Computed values

Sr$_{2}$Mn$_{2}$SbAs$_{3}$ (Imm2) / r2SCAN+rVV10 / volume: 24.1 Å³/atom
Sr$_{2}$Bi (I4/mmm) / PBE / volume: 40.0 Å³/atom [experiment: volume 36.98 Å³/atom (diffraction)]
Ta$_{2}$Nb$_{2}$O$_{5}$F$_{10}$ (Imm2) / r2SCAN+rVV10 / volume: 14.2 Å³/atom
TbAuCd (P-62m) / PBE / volume: 23.1 Å³/atom
Rh2PS3 (P21) / PBE / volume: 15.6 Å³/atom
VOICl$_{6}$ (P-1) / r2SCAN+D4 / volume: 26.8 Å³/atom
Cu$_{3}$PO$_{4}$ (copper(I) phosphate) (Pmn2$_{1}$) / r²SCAN / volume: 11.5 Å³/atom
WOCl$_{2}$ (tungsten oxydichloride) (P4$_{2}$/mnm) / r2SCAN+U / volume: 21.7 Å³/atom